At the PBEsol+DMFT level, NbSi3C4 [#38] (at 6 GPa) shows a calculated band gap of 0.00 eV.
According to r2SCAN meta-GGA, the La-Cu-Ga compound LaCuGa [#194] (remark: doubtful: it relaxed to a cell whose proportions differ from the given one's by over 8%) has an energy of formation of -0.47 eV/atom.
At the PET-OMAD-S (machine-learned potential) level, the Sr-Ca-Au-Ga compound SrCaAu2Ga2 [#164] (-1% uniaxial strain along [0001]) shows a volume of 22.4 Å³/atom.
According to HSE06 hybrid DFT, paratellurite (TeO2) (+1% uniaxial strain along [001]) has a volume of 15.3 Å³/atom. In experiments on unstrained TeO2 (P41212), the volume is 14.66 Å³/atom (diffraction).
At the DFT (PBEsol) level, Mn3FeB3C [#6] shows a shortest distance from B to its first shell of neighbours of 1.720 Å and a longest distance from B to its first shell of neighbours of 1.767 Å.
At the MACE-MPA-0 (machine-learned potential) level, SrTi2HfO6 (strontium titanium hafnium oxide) [#123] shows an energy of formation of -2.88 eV/atom.
According to DFT (PBEsol), CoPt2 [I4/mmm] (-1% biaxial strain in the (001) plane) has a net moment of 0.85 μB/atom.
According to DFT-LDA, MnAl12 [Im-3] (+1.5% biaxial strain in the (001) plane, other dimensions held) has a density of states within about 0.4 eV of the Fermi level of 0.314 states/eV per atom.
At the PET-OMAD-S (machine-learned potential) level, RbKC2 (rubidium potassium carbide) [#9] shows a volume of 26.9 Å³/atom.
According to SevenNet-l3i5 (machine-learned potential), the Ir-Co-Ag compound IrCo6Ag5 [#65] has an energy of formation of 0.42 eV/atom.
At the DFT (PBEsol) level, NaAlSSe [#160] shows an energy of formation of -1.10 eV/atom.
At the optB88-vdW level, NbOs3 [Pm-3m] shows a bulk modulus of 330 GPa.
At the vdW-DF level, C8H18N2O4 [#12] (at 2 GPa) shows a mean electron mass of 2.66 m_e.
According to DFT (PBEsol), Ca4Ag4Bi3Sb (calcium silver bismuth antimonide) [#107] has an elastic constant C33 of 80.94 GPa, an elastic constant C44 of 18.98 GPa, a Poisson's ratio (Hill average) of 0.310, a longitudinal speed of sound in a polycrystal of 3.256 km/s, a transverse speed of sound in a polycrystal of 1.707 km/s and an elastic Debye temperature of 192.9 K.
According to SevenNet-0 (machine-learned potential), La2Ti2HfZrPt4 [#21] (remark: doubtful: it relaxed to a cell whose proportions differ from the given one's by over 8%; without LO-TO splitting) has a top optical phonon of 210 cm-1.
At the vdW-DF3-opt2 level, Ta2C (tantalum carbide) [#140] shows a calculated band gap of 0.00 eV. Experiment gives Ta2C (hexagonal L'3 type, P63/mmc) a band gap of 0 eV (a metal, no gap).